Simulation summary

At the DFT (PBE) level, C1 N3 Zr4 (Cmmm, No. 65) shows a density of states within about 0.2 eV of the Fermi energy of 0.290 states/eV per atom.

According to DFT (PBEsol), rock salt VC (at 15 GPa) has a density of states within about 0.2 eV of the Fermi energy of 0.509 states/eV per atom and a Fermi-surface average of vF of 5.044 10⁵ m/s.

At the DFT (PBE) level, Se8 Ta1 W1 (P422, No. 89) shows a density of states within about 0.2 eV of the Fermi energy of 0.330 states/eV per atom, a G_Hill of 24.88 GPa, a VRH Young's modulus of 63.57 GPa, an elastic tensor component C11 of 79.59 GPa, an elastic tensor component C12 of 42.71 GPa and an elastic tensor component C13 of 12.29 GPa.

At the DFT (PBEsol) level, Cl5 Hf2 Si1 Sr2 (Immm, No. 71) (+1% biaxial strain in the (010) plane) shows a density of states within about 0.2 eV of the Fermi energy of 0.256 states/eV per atom, a ΔE vs. the undeformed cell of 0.789 meV per atom and a direction-averaged in-plane stress σip (positive for tension) of 0.804 GPa.

According to WC, Ag2 Ge1 Ni1 Te4 (I-42m, No. 121) has a density of states within about 0.2 eV of the Fermi energy of 0.782 states/eV per atom.

According to DFT (PBE), an atomically thin sheet of Mo1 Nb1 Se4 (+1.5% biaxial strain in its plane) has a density of states within about 0.2 eV of the Fermi energy of 0.590 states/eV per atom, a ΔE vs. the undeformed cell of 4.917 meV per atom and a mean in-plane 2D stress (positive = tensile) of 1.671 N/m.

At the DFT (PBE) level, Ag (Im-3m, No. 229) shows a density of states within about 0.2 eV of the Fermi energy of 0.289 states/eV per atom, a Fermi-surface average of vF of 13.62 10⁵ m/s, an elastic tensor component C11 of 83.95 GPa, an elastic tensor component C12 of 92.80 GPa and an elastic tensor component C44 of 52.85 GPa.

According to DFT (PBE), Al2 Ga1 Ge1 Mn2 (P4mm, No. 99) (+0.8% biaxial strain in the (001) plane) has a density of states within about 0.2 eV of the Fermi energy of 0.313 states/eV per atom, a spin polarisation near the Fermi level of -9.04 %, a maximum spin magnetic moment on a single atom of 1.995 Bohr magnetons, a ΔE vs. the undeformed cell of 1.313 meV per atom and a direction-averaged in-plane stress σip (positive for tension) of 1.795 GPa.

At the PBE+D3(BJ) level, S4 Ta1 W1 (P-6m2, No. 187) (+1% biaxial strain in the (0001) plane, other dimensions held) shows a density of states within about 0.2 eV of the Fermi energy of 0.390 states/eV per atom.

At the DFT (PBE) level, L10 ZnPd (on the lattice of FePd) shows a density of states within about 0.2 eV of the Fermi energy of 0.275 states/eV per atom and a Fermi-surface average of vF of 10.10 10⁵ m/s.

At the LAK level, Nb1 O6 Sr2 Ti1 (P4/mmm, No. 123) shows a density of states within about 0.2 eV of the Fermi energy of 0.203 states/eV per atom.

At the DFT (PBE) level, WMoN2 (P-3m1) (+3% uniaxial strain along [1-100], other dimensions held) shows a density of states within about 0.2 eV of the Fermi energy of 0.451 states/eV per atom and a Fermi-surface average of vF of 7.109 10⁵ m/s.

At the DFT (LDA) level, Co1 Ni3 (R-3m, No. 166) (-1% uniaxial strain along [0001]) shows a density of states within about 0.2 eV of the Fermi energy of 1.279 states/eV per atom, a Fermi-surface average of vF of 2.801 10⁵ m/s, a spin polarisation near the Fermi level of -72.48 % and a maximum spin magnetic moment on a single atom of 1.566 Bohr magnetons. In the lab, unstrained Co1 Ni3 (Fm-3m) shows an ordered moment of 1.9 μB (for Co, neutron diffraction).

At the WC level, fcc Co shows a density of states within about 0.2 eV of the Fermi energy of 1.191 states/eV per atom, a Fermi-surface average of vF of 3.699 10⁵ m/s, a spin polarisation near the Fermi level of -73.59 % and a maximum spin magnetic moment on a single atom of 1.708 Bohr magnetons. As measured, Co (cubic close-packed (fcc), nanocrystalline, Fm-3m) has an ordered moment of 1.8 μB (film, 21.6 nm, for Co, 300 K, SQUID magnetometry).

At the DFT (r2SCAN) level, H1 P1 Sr2 (P4/mmm, No. 123) shows a density of states within about 0.2 eV of the Fermi energy of 0.029 states/eV per atom.

According to DFT (r2SCAN), Be1 Cu2 Ni1 (P4/mmm, No. 123) (on the lattice of NiCu2Zn) has a density of states within about 0.2 eV of the Fermi energy of 0.298 states/eV per atom, a Fermi-surface average of vF of 6.431 10⁵ m/s and a maximum spin magnetic moment on a single atom of 0.000 Bohr magnetons.

At the DFT (LDA) level, CrVS4 (P-6m2) shows a density of states within about 0.2 eV of the Fermi energy of 0.505 states/eV per atom and a maximum spin magnetic moment on a single atom of 0.000 Bohr magnetons.

According to DFT (r2SCAN), Mo1 Re1 S4 (P-6m2, No. 187) has a density of states within about 0.2 eV of the Fermi energy of 0.555 states/eV per atom.

At the LDA+U level, MoHfO4 (Cmmm) (at 8 GPa) shows a density of states within about 0.2 eV of the Fermi energy of 0.223 states/eV per atom, a spin polarisation near the Fermi level of 100 % and a maximum spin magnetic moment on a single atom of 1.894 Bohr magnetons.

At the DFT (PBE) level, β-tin Ge (I41/amd, No. 141) shows a density of states within about 0.2 eV of the Fermi energy of 0.411 states/eV per atom and a Fermi-surface average of vF of 13.13 10⁵ m/s.

At the PW91 level, Fe3 Pd1 (R-3m, No. 166) shows a density of states within about 0.2 eV of the Fermi energy of 0.902 states/eV per atom, a Fermi-surface average of vF of 2.994 10⁵ m/s, a spin polarisation near the Fermi level of -57.05 % and a maximum spin magnetic moment on a single atom of 2.758 Bohr magnetons.

At the PBE+SOC level, Al3 In1 (Pm-3m, No. 221) shows a density of states within about 0.2 eV of the Fermi energy of 0.467 states/eV per atom and a Fermi-surface average of vF of 12.18 10⁵ m/s.

According to DFT (r2SCAN), CoAs (P63/mmc) has a density of states within about 0.2 eV of the Fermi energy of 0.592 states/eV per atom and a Fermi-surface average of vF of 5.107 10⁵ m/s.

According to DFT (PBE), trigonal BaSi2 (P-3m1, No. 164) has a density of states within about 0.2 eV of the Fermi energy of 0.328 states/eV per atom and a Fermi-surface average of vF of 5.455 10⁵ m/s.